Computed values

r2SCAN predicts that ZnCuLuAs2 (space group P2/m, monoclinic) (remark: without scattering by electrons) has a κ_lat along the a axis at 300 K from the phonon Boltzmann equation in r2SCAN of 3.02 W/(m·K), a κL along b at 300 K (r2SCAN, phonon BTE) of 3.00 W/(m·K), a κL,c(300 K) from DFT (r2SCAN) + phonon BTE of 1.75 W/(m·K), a r2SCAN-BTE orientationally averaged lattice thermal conductivity at 300 K in the isotopically pure limit of 2.59 W/(m·K) and a κL along the highest-κ direction at 300 K (r2SCAN, BTE) of 3.02 W/(m·K).
r2SCAN predicts that ordered In0.25Ga0.75N (space group Pmn21, orthorhombic) has a κ_lat along the a axis at 300 K from the phonon Boltzmann equation in r2SCAN of 76.75 W/(m·K), a κL along b at 300 K (r2SCAN, phonon BTE) of 67.63 W/(m·K), a κL,c(300 K) from DFT (r2SCAN) + phonon BTE of 82.39 W/(m·K), a mean free path above which phonons carry half of the heat at 300 K (Boltzmann transport, r²SCAN) of 392.5 nm, a r2SCAN-BTE orientationally averaged lattice thermal conductivity at 300 K in the isotopically pure limit of 82.77 W/(m·K) and a relative weight of four-phonon processes in the scattering of heat-conducting phonons at 300 K (r2SCAN Boltzmann transport) of 4.0 %. In the lab, In0.25Ga0.75N (alloy, P63mc) shows a thermal conductivity of 2.8 W/(m K) (film, 608 nm, 295 K, time-domain thermoreflectance).
r2SCAN predicts that orthorhombic zinc monoantimonide has a κ_lat along the a axis at 300 K from the phonon Boltzmann equation in r2SCAN of 2.20 W/(m·K), a κL along b at 300 K (r2SCAN, phonon BTE) of 2.74 W/(m·K), a κL,c(300 K) from DFT (r2SCAN) + phonon BTE of 2.71 W/(m·K), a mean free path above which phonons carry half of the heat at 300 K (Boltzmann transport, r²SCAN) of 104.0 nm, a r2SCAN-BTE orientationally averaged lattice thermal conductivity at 300 K in the isotopically pure limit of 2.56 W/(m·K) and a relative weight of four-phonon processes in the scattering of heat-conducting phonons at 300 K (r2SCAN Boltzmann transport) of 9.0 %. As measured, it has a thermal conductivity of 0.03 W/(cm K) (298 K, electrical conductivity 556 S/cm) and a thermal conductivity of 1.6 W/(m K) (thermoelectric material).
r2SCAN+rVV10 predicts that ordered SnAs1.5P0.5 (space group Pbam, orthorhombic) has a κ_lat along the a axis at 300 K from the phonon Boltzmann equation in r2SCAN of 2.92 W/(m·K), a κL along b at 300 K (r2SCAN, phonon BTE) of 1.07 W/(m·K), a κL,c(300 K) from DFT (r2SCAN) + phonon BTE of 17.94 W/(m·K), a mean free path above which phonons carry half of the heat at 300 K (Boltzmann transport, r²SCAN) of 50.7 nm, a r2SCAN-BTE orientationally averaged lattice thermal conductivity at 300 K in the isotopically pure limit of 7.64 W/(m·K) and a relative weight of four-phonon processes in the scattering of heat-conducting phonons at 300 K (r2SCAN Boltzmann transport) of 8.3 %.
r2SCAN+rVV10 predicts that Bi3LuSr3 (space group R3c, rhombohedral) has a κ_lat along the a axis at 300 K from the phonon Boltzmann equation in r2SCAN of 1.06 W/(m·K), a κL along b at 300 K (r2SCAN, phonon BTE) of 1.06 W/(m·K), a κL,c(300 K) from DFT (r2SCAN) + phonon BTE of 1.25 W/(m·K), a mean free path above which phonons carry half of the heat at 300 K (Boltzmann transport, r²SCAN) of 19.3 nm, a r2SCAN-BTE orientationally averaged lattice thermal conductivity at 300 K in the isotopically pure limit of 1.13 W/(m·K) and a relative weight of four-phonon processes in the scattering of heat-conducting phonons at 300 K (r2SCAN Boltzmann transport) of 6.8 %.
r2SCAN+rVV10 gives InCd2AgS4 (space group Cm, monoclinic) a κ_lat along the a axis at 300 K from the phonon Boltzmann equation in r2SCAN of 0.93 W/(m·K), a κL along b at 300 K (r2SCAN, phonon BTE) of 1.56 W/(m·K), a κL,c(300 K) from DFT (r2SCAN) + phonon BTE of 0.96 W/(m·K), a mean free path above which phonons carry half of the heat at 300 K (Boltzmann transport, r²SCAN) of 7.0 nm, a r2SCAN-BTE orientationally averaged lattice thermal conductivity at 300 K in the isotopically pure limit of 1.15 W/(m·K) and a relative weight of four-phonon processes in the scattering of heat-conducting phonons at 300 K (r2SCAN Boltzmann transport) of 35.3 %.
r2SCAN+rVV10 predicts that InCd6Sb4I3 (space group I-4m2, tetragonal) has a κ_lat along the a axis at 300 K from the phonon Boltzmann equation in r2SCAN of 1.00 W/(m·K), a κL along b at 300 K (r2SCAN, phonon BTE) of 1.00 W/(m·K), a κL,c(300 K) from DFT (r2SCAN) + phonon BTE of 0.57 W/(m·K), a mean free path above which phonons carry half of the heat at 300 K (Boltzmann transport, r²SCAN) of 11.0 nm, a r2SCAN-BTE orientationally averaged lattice thermal conductivity at 300 K in the isotopically pure limit of 0.87 W/(m·K) and a relative weight of four-phonon processes in the scattering of heat-conducting phonons at 300 K (r2SCAN Boltzmann transport) of 32.0 %.
r2SCAN gives ZnInPS (space group R3m) a κ_lat along the a axis at 300 K from the phonon Boltzmann equation in r2SCAN of 12.39 W/(m·K), a κL along b at 300 K (r2SCAN, phonon BTE) of 12.39 W/(m·K), a κL,c(300 K) from DFT (r2SCAN) + phonon BTE of 15.17 W/(m·K), a mean free path above which phonons carry half of the heat at 300 K (Boltzmann transport, r²SCAN) of 166.6 nm, a r2SCAN-BTE orientationally averaged lattice thermal conductivity at 300 K in the isotopically pure limit of 13.52 W/(m·K) and a relative weight of four-phonon processes in the scattering of heat-conducting phonons at 300 K (r2SCAN Boltzmann transport) of 14.6 %.
r2SCAN predicts that Be2SiO4 (space group Pnma) has a κ_lat along the a axis at 300 K from the phonon Boltzmann equation in r2SCAN of 53.82 W/(m·K), a κL along b at 300 K (r2SCAN, phonon BTE) of 56.39 W/(m·K), a κL,c(300 K) from DFT (r2SCAN) + phonon BTE of 82.82 W/(m·K), a mean free path above which phonons carry half of the heat at 300 K (Boltzmann transport, r²SCAN) of 131.6 nm, a r2SCAN-BTE orientationally averaged lattice thermal conductivity at 300 K in the isotopically pure limit of 65.41 W/(m·K) and a relative weight of four-phonon processes in the scattering of heat-conducting phonons at 300 K (r2SCAN Boltzmann transport) of 2.0 %.
r2SCAN+rVV10 gives NiGeS (space group Pbca, orthorhombic) (remark: without scattering by electrons) a κ_lat along the a axis at 300 K from the phonon Boltzmann equation in r2SCAN of 16.76 W/(m·K), a κL along b at 300 K (r2SCAN, phonon BTE) of 15.02 W/(m·K), a κL,c(300 K) from DFT (r2SCAN) + phonon BTE of 13.31 W/(m·K), a r2SCAN-BTE orientationally averaged lattice thermal conductivity at 300 K in the isotopically pure limit of 15.86 W/(m·K) and a κL along the highest-κ direction at 300 K (r2SCAN, BTE) of 16.76 W/(m·K).
r2SCAN gives AlMg30CuO32 (space group P4/mmm, tetragonal) a κ_lat along the a axis at 300 K from the phonon Boltzmann equation in r2SCAN of 20.41 W/(m·K), a κL along b at 300 K (r2SCAN, phonon BTE) of 20.41 W/(m·K), a κL,c(300 K) from DFT (r2SCAN) + phonon BTE of 20.10 W/(m·K), a mean free path above which phonons carry half of the heat at 300 K (Boltzmann transport, r²SCAN) of 98.4 nm, a r2SCAN-BTE orientationally averaged lattice thermal conductivity at 300 K in the isotopically pure limit of 21.00 W/(m·K) and a relative weight of four-phonon processes in the scattering of heat-conducting phonons at 300 K (r2SCAN Boltzmann transport) of 6.7 %.
r2SCAN gives fergusonite yttrium niobate a κ_lat along the a axis at 300 K from the phonon Boltzmann equation in r2SCAN of 5.50 W/(m·K), a κL along b at 300 K (r2SCAN, phonon BTE) of 3.98 W/(m·K), a κL,c(300 K) from DFT (r2SCAN) + phonon BTE of 5.50 W/(m·K), a mean free path above which phonons carry half of the heat at 300 K (Boltzmann transport, r²SCAN) of 14.6 nm, a r2SCAN-BTE orientationally averaged lattice thermal conductivity at 300 K in the isotopically pure limit of 4.99 W/(m·K) and a relative weight of four-phonon processes in the scattering of heat-conducting phonons at 300 K (r2SCAN Boltzmann transport) of 8.7 %.
r2SCAN+rVV10 gives MnRbP (space group P4/nmm, tetragonal) (remark: without scattering by spins) a κ_lat along the a axis at 300 K from the phonon Boltzmann equation in r2SCAN of 7.87 W/(m·K), a κL along b at 300 K (r2SCAN, phonon BTE) of 7.87 W/(m·K), a κL,c(300 K) from DFT (r2SCAN) + phonon BTE of 1.82 W/(m·K), a r2SCAN-BTE orientationally averaged lattice thermal conductivity at 300 K in the isotopically pure limit of 5.90 W/(m·K) and a κL along the highest-κ direction at 300 K (r2SCAN, BTE) of 7.87 W/(m·K).
r2SCAN gives Ta2Bi4O11 (space group P-1, triclinic) a κ_lat along the a axis at 300 K from the phonon Boltzmann equation in r2SCAN of 1.47 W/(m·K), a κL along b at 300 K (r2SCAN, phonon BTE) of 1.92 W/(m·K), a κL,c(300 K) from DFT (r2SCAN) + phonon BTE of 1.30 W/(m·K), a mean free path above which phonons carry half of the heat at 300 K (Boltzmann transport, r²SCAN) of 11.8 nm, a r2SCAN-BTE orientationally averaged lattice thermal conductivity at 300 K in the isotopically pure limit of 1.56 W/(m·K) and a relative weight of four-phonon processes in the scattering of heat-conducting phonons at 300 K (r2SCAN Boltzmann transport) of 14.5 %.
r2SCAN gives Ag2InAlO4 (space group P-3m1) a κ_lat along the a axis at 300 K from the phonon Boltzmann equation in r2SCAN of 14.38 W/(m·K), a κL along b at 300 K (r2SCAN, phonon BTE) of 14.38 W/(m·K), a κL,c(300 K) from DFT (r2SCAN) + phonon BTE of 18.01 W/(m·K), a mean free path above which phonons carry half of the heat at 300 K (Boltzmann transport, r²SCAN) of 40.8 nm, a r2SCAN-BTE orientationally averaged lattice thermal conductivity at 300 K in the isotopically pure limit of 15.71 W/(m·K) and a relative weight of four-phonon processes in the scattering of heat-conducting phonons at 300 K (r2SCAN Boltzmann transport) of 12.7 %.
r2SCAN+rVV10 predicts that InRbCsSb2 (space group Pnma, orthorhombic) has a κ_lat along the a axis at 300 K from the phonon Boltzmann equation in r2SCAN of 0.41 W/(m·K), a κL along b at 300 K (r2SCAN, phonon BTE) of 0.36 W/(m·K), a κL,c(300 K) from DFT (r2SCAN) + phonon BTE of 0.28 W/(m·K), a mean free path above which phonons carry half of the heat at 300 K (Boltzmann transport, r²SCAN) of 14.9 nm, a r2SCAN-BTE orientationally averaged lattice thermal conductivity at 300 K in the isotopically pure limit of 0.35 W/(m·K) and a relative weight of four-phonon processes in the scattering of heat-conducting phonons at 300 K (r2SCAN Boltzmann transport) of 11.0 %.
r2SCAN predicts that raspite (lead tungstate) (space group P21/c, monoclinic) has a κ_lat along the a axis at 300 K from the phonon Boltzmann equation in r2SCAN of 0.97 W/(m·K), a κL along b at 300 K (r2SCAN, phonon BTE) of 1.81 W/(m·K), a κL,c(300 K) from DFT (r2SCAN) + phonon BTE of 1.22 W/(m·K), a mean free path above which phonons carry half of the heat at 300 K (Boltzmann transport, r²SCAN) of 8.3 nm, a r2SCAN-BTE orientationally averaged lattice thermal conductivity at 300 K in the isotopically pure limit of 1.32 W/(m·K) and a relative weight of four-phonon processes in the scattering of heat-conducting phonons at 300 K (r2SCAN Boltzmann transport) of 11.5 %.
r2SCAN+rVV10 predicts that ordered Au3Sn3.5Si1.5P6 (space group C2, monoclinic) has a κ_lat along the a axis at 300 K from the phonon Boltzmann equation in r2SCAN of 0.34 W/(m·K), a κL along b at 300 K (r2SCAN, phonon BTE) of 0.37 W/(m·K), a κL,c(300 K) from DFT (r2SCAN) + phonon BTE of 0.38 W/(m·K), a mean free path above which phonons carry half of the heat at 300 K (Boltzmann transport, r²SCAN) of 14.4 nm, a r2SCAN-BTE orientationally averaged lattice thermal conductivity at 300 K in the isotopically pure limit of 0.37 W/(m·K) and a relative weight of four-phonon processes in the scattering of heat-conducting phonons at 300 K (r2SCAN Boltzmann transport) of 24.3 %.
r2SCAN+rVV10 predicts that orthorhombic silicon disulfide has a κ_lat along the a axis at 300 K from the phonon Boltzmann equation in r2SCAN of 1.08 W/(m·K), a κL along b at 300 K (r2SCAN, phonon BTE) of 1.22 W/(m·K), a κL,c(300 K) from DFT (r2SCAN) + phonon BTE of 34.77 W/(m·K), a mean free path above which phonons carry half of the heat at 300 K (Boltzmann transport, r²SCAN) of 28.3 nm, a r2SCAN-BTE orientationally averaged lattice thermal conductivity at 300 K in the isotopically pure limit of 12.58 W/(m·K) and a relative weight of four-phonon processes in the scattering of heat-conducting phonons at 300 K (r2SCAN Boltzmann transport) of 21.0 %.
r2SCAN gives indium tellurate (space group P321, trigonal) a κ_lat along the a axis at 300 K from the phonon Boltzmann equation in r2SCAN of 8.20 W/(m·K), a κL along b at 300 K (r2SCAN, phonon BTE) of 8.20 W/(m·K), a κL,c(300 K) from DFT (r2SCAN) + phonon BTE of 8.56 W/(m·K), a mean free path above which phonons carry half of the heat at 300 K (Boltzmann transport, r²SCAN) of 96.4 nm, a r2SCAN-BTE orientationally averaged lattice thermal conductivity at 300 K in the isotopically pure limit of 8.38 W/(m·K) and a relative weight of four-phonon processes in the scattering of heat-conducting phonons at 300 K (r2SCAN Boltzmann transport) of 2.7 %.
r2SCAN gives Al10Si2O19 (space group Pm) a κ_lat along the a axis at 300 K from the phonon Boltzmann equation in r2SCAN of 8.08 W/(m·K), a κL along b at 300 K (r2SCAN, phonon BTE) of 35.48 W/(m·K), a κL,c(300 K) from DFT (r2SCAN) + phonon BTE of 7.06 W/(m·K), a mean free path above which phonons carry half of the heat at 300 K (Boltzmann transport, r²SCAN) of 29.4 nm, a r2SCAN-BTE orientationally averaged lattice thermal conductivity at 300 K in the isotopically pure limit of 16.91 W/(m·K) and a relative weight of four-phonon processes in the scattering of heat-conducting phonons at 300 K (r2SCAN Boltzmann transport) of 7.4 %.
r2SCAN+rVV10 gives In2SbP (space group I-42d) a κ_lat along the a axis at 300 K from the phonon Boltzmann equation in r2SCAN of 13.57 W/(m·K), a κL along b at 300 K (r2SCAN, phonon BTE) of 13.57 W/(m·K), a κL,c(300 K) from DFT (r2SCAN) + phonon BTE of 12.81 W/(m·K), a mean free path above which phonons carry half of the heat at 300 K (Boltzmann transport, r²SCAN) of 387.4 nm, a r2SCAN-BTE orientationally averaged lattice thermal conductivity at 300 K in the isotopically pure limit of 13.36 W/(m·K) and a relative weight of four-phonon processes in the scattering of heat-conducting phonons at 300 K (r2SCAN Boltzmann transport) of 16.9 %.
r2SCAN predicts that GaAg2BO4 (space group I-4, tetragonal) has a κ_lat along the a axis at 300 K from the phonon Boltzmann equation in r2SCAN of 1.60 W/(m·K), a κL along b at 300 K (r2SCAN, phonon BTE) of 1.60 W/(m·K), a κL,c(300 K) from DFT (r2SCAN) + phonon BTE of 1.22 W/(m·K), a mean free path above which phonons carry half of the heat at 300 K (Boltzmann transport, r²SCAN) of 4.4 nm, a r2SCAN-BTE orientationally averaged lattice thermal conductivity at 300 K in the isotopically pure limit of 1.48 W/(m·K) and a relative weight of four-phonon processes in the scattering of heat-conducting phonons at 300 K (r2SCAN Boltzmann transport) of 31.6 %.
r2SCAN+rVV10 predicts that Be3PoTe2 (space group Imm2, orthorhombic) has a κ_lat along the a axis at 300 K from the phonon Boltzmann equation in r2SCAN of 45.00 W/(m·K), a κL along b at 300 K (r2SCAN, phonon BTE) of 30.26 W/(m·K), a κL,c(300 K) from DFT (r2SCAN) + phonon BTE of 31.76 W/(m·K), a mean free path above which phonons carry half of the heat at 300 K (Boltzmann transport, r²SCAN) of 140.2 nm, a r2SCAN-BTE orientationally averaged lattice thermal conductivity at 300 K in the isotopically pure limit of 47.31 W/(m·K) and a relative weight of four-phonon processes in the scattering of heat-conducting phonons at 300 K (r2SCAN Boltzmann transport) of 8.0 %.